Q: What does Stillinger-Weber (force field) give for Cd4ZnSe2Te3 (Imm2) (remark: without LO-TO splitting)?
A: The ω_max(Γ) is 265 cm^-1.

Q: What does PET-MAD-S 1.6 (machine-learned potential) give for Cd6S4SeTe (P3m1) (remark: without LO-TO splitting)?
A: The ω_max(Γ) is 292 cm^-1.

Task: estimate the DFT (PBE) result for Mg4ZnS5 (#12) (remark: without LO-TO splitting).
Answer: ω_max(Γ) 312 cm^-1

Task: estimate the DFT (PBEsol) result for zinc-blende ZnS (-2% uniaxial strain along [111]) (remark: without LO-TO splitting).
Answer: ω_max(Γ) 287 cm^-1
When unstrained ZnS (F-43m) is measured, the highest zone-centre phonon is 277 cm⁻¹ (Raman scattering at room temperature).

Task: estimate the DFT (PBEsol) result for In3PAs2 (I-4m2) (+3% biaxial strain in the (001) plane, other dimensions held) (remark: without LO-TO splitting).
Answer: ω_max(Γ) 274 cm^-1

Q: What does PET-OMAD-S (machine-learned potential) give for ScGaO3 (#161) (remark: without LO-TO splitting)?
A: The ω_max(Γ) is 636 cm^-1.

Task: estimate the WC result for In3Sn (#12) (remark: without LO-TO splitting).
Answer: ω_max(Γ) 113 cm^-1

Q: What does DFT (PBEsol) give for Ga4PAs3 (#38) (+3% biaxial strain in the (001) plane) (remark: without LO-TO splitting)?
A: The ω_max(Γ) is 324 cm^-1.

Task: estimate the r2SCAN meta-GGA result for ScAlN2 (#33) (-2.25% biaxial strain in the (100) plane) (remark: without LO-TO splitting).
Answer: ω_max(Γ) 767 cm^-1

Q: What does MACE-MPA-0 (machine-learned potential) give for SnSiO4 (Cmmm) (-4.5% biaxial strain in the (100) plane, other dimensions held) (remark: without LO-TO splitting)?
A: The ω_max(Γ) is 957 cm^-1.

Q: What does MACE-MPA-0 (machine-learned potential) give for Ti2Si3C5 (#160) (remark: without LO-TO splitting)?
A: The ω_max(Γ) is 763 cm^-1.

Q: What does DFT (PBE) give for TaWMoN3 (#146) (remark: without LO-TO splitting)?
A: The ω_max(Γ) is 540 cm^-1.

Q: What does DFT-LDA give for SnGe (P63mc) (-1.2% uniaxial strain along [0001]) (remark: without LO-TO splitting)?
A: The ω_max(Γ) is 243 cm^-1.

Task: estimate the DFT (PBEsol) result for HZO (HfZrO4) (#115) (-0.8% uniaxial strain along [110]) (remark: without LO-TO splitting).
Answer: ω_max(Γ) 663 cm^-1

Task: estimate the MACE-MPA-0 (machine-learned potential) result for MnZnTe2 (R-3m) (remark: without LO-TO splitting).
Answer: ω_max(Γ) 168 cm^-1

Q: What does PET-MAD-S 1.6+D3(BJ) (machine-learned potential) give for Rb2PtI6 (Fm-3m) (remark: without LO-TO splitting)?
A: The ω_max(Γ) is 186 cm^-1.

Task: estimate the PET-OMat-S (machine-learned potential) result for WPt6Al6 (#8) (remark: without LO-TO splitting).
Answer: ω_max(Γ) 408 cm^-1

Task: estimate the DFT (PBEsol) result for Cu2InAlO4 (#10) (remark: without LO-TO splitting).
Answer: ω_max(Γ) 702 cm^-1

Task: estimate the PBE+D3(BJ) result for trigonal selenium (remark: without LO-TO splitting).
Answer: ω_max(Γ) 203 cm^-1
Experiment gives it a highest zone-centre phonon of 237 cm⁻¹ (Raman-active A1 mode).

Q: What does DFT-LDA give for CuO (P42/mmc) (+1% biaxial strain in the (001) plane) (remark: without LO-TO splitting)?
A: The ω_max(Γ) is 569 cm^-1.
As measured, unstrained CuO (monoclinic (tenorite), C2/c) has a highest zone-centre phonon of 625 cm⁻¹ (powder, 300 K, Raman spectroscopy).

Task: estimate the DFT (PBEsol) result for an isolated sheet of HfSTe (-0.5% biaxial strain in its plane) (remark: without LO-TO splitting).
Answer: ω_max(Γ) 299 cm^-1

Q: What does PET-OMat-S (machine-learned potential) give for HfSnW2N4O4 (#8) (remark: without LO-TO splitting)?
A: The ω_max(Γ) is 903 cm^-1.

Q: What does PET-OMat-S (machine-learned potential) give for Zn2SeTe (#160) (+1.5% biaxial strain in the (0001) plane) (remark: without LO-TO splitting)?
A: The ω_max(Γ) is 195 cm^-1.

Q: What does PBE+D3(BJ) give for potassium hexachloroniobate(V) (KNbCl6) (#216) (+1.6% biaxial strain in the (001) plane) (remark: without LO-TO splitting)?
A: The ω_max(Γ) is 361 cm^-1.

Task: estimate the GFN1-xTB (tight binding) result for InGaPAs (R3m) (-0.75% uniaxial strain along [0001]) (remark: without LO-TO splitting).
Answer: ω_max(Γ) 323 cm^-1

Q: What does PET-OMat-S (machine-learned potential) give for MnFe2Pd4Ni5 (#47) (remark: without LO-TO splitting)?
A: The ω_max(Γ) is 251 cm^-1.

Task: estimate the DFT (PBEsol) result for YNbO4 (P21) (remark: without LO-TO splitting).
Answer: ω_max(Γ) 756 cm^-1
In the lab, YNbO4 (M fergusonite (monoclinic), C2/c) shows a highest zone-centre phonon of 815 cm⁻¹ (powder, Raman-active modes only, Raman spectroscopy).

Task: estimate the DFT (PBEsol) result for Rh3Si2 (#164) (+2% biaxial strain in the (0001) plane, other dimensions held) (remark: without LO-TO splitting).
Answer: ω_max(Γ) 334 cm^-1

Task: estimate the PET-OMAD-S (machine-learned potential) result for Na6PBi (P-6m2) (+1.5% biaxial strain in the (0001) plane) (remark: without LO-TO splitting).
Answer: ω_max(Γ) 213 cm^-1

Task: estimate the MACE-MPA-0 (machine-learned potential) result for Ge7C (#8) (remark: without LO-TO splitting).
Answer: ω_max(Γ) 459 cm^-1

Task: estimate the SevenNet-l3i5 (machine-learned potential) result for CuAu-ordered silver indium diselenide (#115) (remark: without LO-TO splitting).
Answer: ω_max(Γ) 186 cm^-1
Experiment gives AgInSe2 (I-42d) a highest zone-centre phonon of 219 cm⁻¹ (single crystal, polarised far-infrared reflectivity at room temperature).

Q: What does PET-OMat-S (machine-learned potential) give for Pd3NiGe4 (#6) (remark: without LO-TO splitting)?
A: The ω_max(Γ) is 238 cm^-1.